DFT results

* MgMn6Sn6 (space group P6/mmm), -1% biaxial strain in the (0001) plane: GGA-PBEsol volume 16.6 Å³/atom
* Cd₂CuO₃ (cadmium copper oxide) (space group Immm, no. 71): GGA-PBEsol volume 12.0 Å³/atom
* MgS (space group P63mc), -1.5% uniaxial strain along [1-100]: MACE-MPA-0 (machine-learned potential) volume 23.1 Å³/atom; vs experiment: unstrained MgS (Fm-3m): volume 17.61 Å³/atom (diffraction)
* Lu₃InN₄ (lutetium indium nitride) (space group I4/mmm, no. 139): PET-OMAD-S (machine-learned potential) volume 12.7 Å³/atom
* Bi2OSI2 (space group P-4m2): MACE-MPA-0+D3(BJ) (machine-learned potential) volume 27.1 Å³/atom
* LiCaP (lithium calcium phosphide) (space group P6̄2m, no. 189), +2% biaxial strain in the (0001) plane: GGA-PBEsol volume 19.5 Å³/atom
* rutile SnO₂ (space group P4₂/mnm, no. 136): MACE-MPA-0+D3(BJ) (machine-learned potential) volume 12.3 Å³/atom; vs experiment: volume 11.92 Å³/atom (diffraction)
* W₃CrO₁₂ (tungsten chromium oxide) (space group P4/mmm, no. 123): SevenNet-l3i5 (machine-learned potential) volume 14.1 Å³/atom
* ZrZn3 (space group I4/mmm): PET-MAD-S 1.6 (machine-learned potential) volume 16.4 Å³/atom
* Ag₆AsPO₈ (space group P23, no. 195): MACE-MPA-0 (machine-learned potential) volume 14.8 Å³/atom
* Co2NiSi6 (space group Cmcm): GGA-PBEsol volume 12.6 Å³/atom
* HgSO₄ (space group F4̄3m, no. 216): LDA volume 24.4 Å³/atom; vs experiment: HgSO4 (Pmn21): volume 12.65 Å³/atom (diffraction)
* Co₄GeSi₃ (space group R3, no. 146): LDA volume 10.7 Å³/atom
* InGa2Sb3 (space group P3m1): PET-OMAD-S (machine-learned potential) volume 30.5 Å³/atom
* LaAlO₃ (lanthanum aluminum oxide) (space group P3m1, no. 156): SevenNet-l3i5 (machine-learned potential) volume 13.8 Å³/atom; vs experiment: LaAlO3 (Pm-3m): volume 11.11 Å³/atom (diffraction)
* HgBi₂TiO₆ (mercury bismuth titanium oxide) (space group P4mm, no. 99), at 6 GPa: LDA volume 13.6 Å³/atom